First-principles data

monoclinic MnC₂O₆ (P2₁/c), +1.2% isotropic strain within the (001) plane
functional: PBE+D3(BJ)
max. atomic spin moment ms: 2.895 μ_B
elastic strain energy: -0.092 meV atom⁻¹
mean in-plane stress σ∥ (positive = tensile): 0.166 GPa

orthorhombic MnNbS₄ (Amm2), +1.6% isotropic strain within the (100) plane
functional: DFT-PBE
max. atomic spin moment ms: 2.919 μ_B

rhombohedral bismuth ferrite (R3c)
functional: HSEsol
max. atomic spin moment ms: 3.964 μ_B
lab value: ordered moment = 4.11 μB (rhombohedrally distorted perovskite, single crystal, for Fe)

cubic LiSrTiH₆ (F4̄3m)
functional: AM05
max. atomic spin moment ms: 0.780 μ_B

rhombohedral Sr₄VRe₂O₁₂ (R3̄)
functional: DFT-r2SCAN
max. atomic spin moment ms: 1.720 μ_B

triclinic Li₂CoTiO₄ (P1), ordered P1 structure
functional: DFT-HSE06
remark: not the ground state
max. atomic spin moment ms: 2.601 μ_B

cubic Cs₂TlFeF₆ (Fm3̄m), +2.25% [110]/[001] shear strain
functional: DFT (LDA)
max. atomic spin moment ms: 4.078 μ_B
elastic strain energy: 0.288 meV atom⁻¹
τ_shear: 0.253 GPa

chromium tribromide, nanosheet, strained +1% along both in-plane axes
functional: DFT-PBE
max. atomic spin moment ms: 2.783 μ_B
elastic strain energy: 0.780 meV atom⁻¹
average in-plane stress (tensile positive): 0.383 N/m

tetragonal RbMnSb (P4/nmm)
functional: TASK
max. atomic spin moment ms: 4.258 μ_B
lab value: ordered moment = 4.22 μB (for Mn, at 9.9 K, by neutron diffraction)

tetragonal BaLaV₂O₆ (P4/mmm)
functional: DFT-r2SCAN
max. atomic spin moment ms: 1.370 μ_B

rhombohedral MgNi₃O₄ (R3̄m), +2.4% isotropic strain within the (112̄0) plane
functional: WC
max. atomic spin moment ms: 1.301 μ_B

hexagonal EuIn₂As₂ (P6₃/mmc), +2% strain along [11̄00], no Poisson relaxation
functional: DFT-PBEsol
max. atomic spin moment ms: 6.770 μ_B
elastic strain energy: 2.890 meV atom⁻¹
tension-positive uniaxial stress: 1.714 GPa

tetragonal Sr₂TiMnO₆ (P4/mmm), +2% strain along [100], no Poisson relaxation
functional: DFT (LDA)
remark: not the ground state
max. atomic spin moment ms: 2.524 μ_B
elastic strain energy: 4.392 meV atom⁻¹
tension-positive uniaxial stress: 6.677 GPa

Mn2STe (Cm)
functional: DFT-PBEsol
max. atomic spin moment ms: 3.676 μ_B

NiAs-type manganese selenide
functional: DFT-r2SCAN
max. atomic spin moment ms: 4.326 μ_B

thortveitite-type manganese(II) pyrophosphate, under biaxial strain of +1% in the (100) plane, other dimensions fixed
functional: DFT (LDA)
max. atomic spin moment ms: 4.374 μ_B
elastic strain energy: 1.846 meV atom⁻¹
mean in-plane stress σ∥ (positive = tensile): 2.930 GPa

orthorhombic NaFeZr₂O₆ (Amm2)
functional: DFT-PBEsol
remark: not the ground state
max. atomic spin moment ms: 3.510 μ_B

cubic Fe₂NiAu₃ (Fd3̄m)
functional: DFT-PBE
max. atomic spin moment ms: 2.770 μ_B

hexagonal MoVSe₄ (P6̄m2), -0.75% isotropic strain within the (0001) plane
functional: rev-vdW-DF2
max. atomic spin moment ms: 0.745 μ_B
elastic strain energy: 1.472 meV atom⁻¹
mean in-plane stress σ∥ (positive = tensile): -1.532 GPa

tetragonal MnCoAs (P4/nmm)
functional: DFT-r2SCAN
max. atomic spin moment ms: 3.368 μ_B

trigonal Ce₂YScO₆ (P3m1), at p = 4 GPa
functional: DFT-PBEsol
max. atomic spin moment ms: 0.879 μ_B

tetragonal Sr₂ZrMnO₆ (P4/mmm)
functional: DFT-r2SCAN
remark: not the ground state
max. atomic spin moment ms: 2.511 μ_B

orthorhombic CuAlSn₂O₆ (Pmm2)
functional: DFT (LDA)
max. atomic spin moment ms: 0.034 μ_B

rhombohedral NaSc₂FeO₆ (R3̄)
functional: DFT (LDA)
max. atomic spin moment ms: 2.295 μ_B
reciprocal of the direction-averaged inverse hole effective mass: 3.008 mₑ

orthorhombic Cs₂MnS₂ (Ibam), -0.75% uniaxial strain parallel to [001]
functional: DFT-PBEsol
max. atomic spin moment ms: 4.151 μ_B
elastic strain energy: 0.278 meV atom⁻¹
tension-positive uniaxial stress: -0.342 GPa

monoclinic RbCuNiF₆ (C2/c)
functional: DFT-r2SCAN
max. atomic spin moment ms: 1.750 μ_B

orthorhombic iron orthosilicate (Pnma)
functional: PBE+U
max. atomic spin moment ms: 3.750 μ_B
lab value: ordered moment = 3.9 μB (olivine, for Fe, Fe II site, neutron diffraction)

orthorhombic Na₄CoAl₂O₆ (Pnnm)
functional: DFT-r2SCAN
max. atomic spin moment ms: 2.700 μ_B

NiZnZrO4 (C2)
functional: PBE+U
max. atomic spin moment ms: 1.820 μ_B

normal spinel manganese gallate, +1.5% uniaxial strain parallel to [110]
functional: DFT-PBEsol
max. atomic spin moment ms: 4.338 μ_B
elastic strain energy: 1.247 meV atom⁻¹
tension-positive uniaxial stress: 2.607 GPa
lab value: unstrained MnGa2O4 (cubic, Fd-3m): ordered moment = 3.6 μB (for Mn, 4.2 K)

monoclinic ZrCu₃O₄ (P2/m), at p = 1.5 GPa
functional: DFT-r2SCAN
max. atomic spin moment ms: 0.599 μ_B

orthorhombic CsPtCoF₅ (Imma)
functional: DFT-r2SCAN
max. atomic spin moment ms: 2.750 μ_B